PBE+D3(BJ) predicts that trigonal W4Se5Te3 (P3m1) (uniaxially strained by -2.25% along [1-100], zero transverse strain) (remark: doubtful: the gap is so narrow that the bands may be inverted) has a m_e* of 0.52 m_0.
PBE gives β-tridymite SiO2 (P63/mmc) (-3% biaxial strain in the (11-20) plane, other dimensions held) a direction-averaged in-plane stress σ_ip (positive for tension) of -10.89 GPa.
LDA gives fct iron platinum (under 20 GPa) a magnetization M of 1.51 μB/atom. As measured, FePt (P4/mmm) at ambient pressure has a net moment of 1.7 μB/atom.
PET-OMAD-S+D3(BJ) (machine-learned potential) gives orthorhombic SrHgPBr (Pmm2) ([001] axis strained uniaxially by -1%) a lowest optical-branch frequency at the BZ center (negative for an imaginary mode) of 59.72 cm⁻¹.
HSE06@PBE gives a nanosheet of BiSb3Se6 (in-plane strain: +2.25%, biaxial) an ionization potential of 5.83 eV.
MACE-MPA-0+D3(BJ) (machine-learned potential) gives YSc3GaN5 (R3m) a bulk modulus B of 198 GPa.
LAK gives MnCo2Ge (Fm-3m) a density of states within about 0.2 eV of the Fermi energy of 0.336 states/eV per atom, an average v_F of 5.475 10⁵ m/s, a spin polarization near the Fermi level of 49.15 % and a maximum site-projected spin moment of 3.282 μB. Measurements on it find an ordered moment of 3.6 μB (L21, for Mn).
PBE+D3(BJ) gives 2H-copper indium oxide an average volume per atom of 14.2 Å³ per atom. In the lab, CuInO2 (R-3m) shows a volume of 13.60 Å³/atom (diffraction).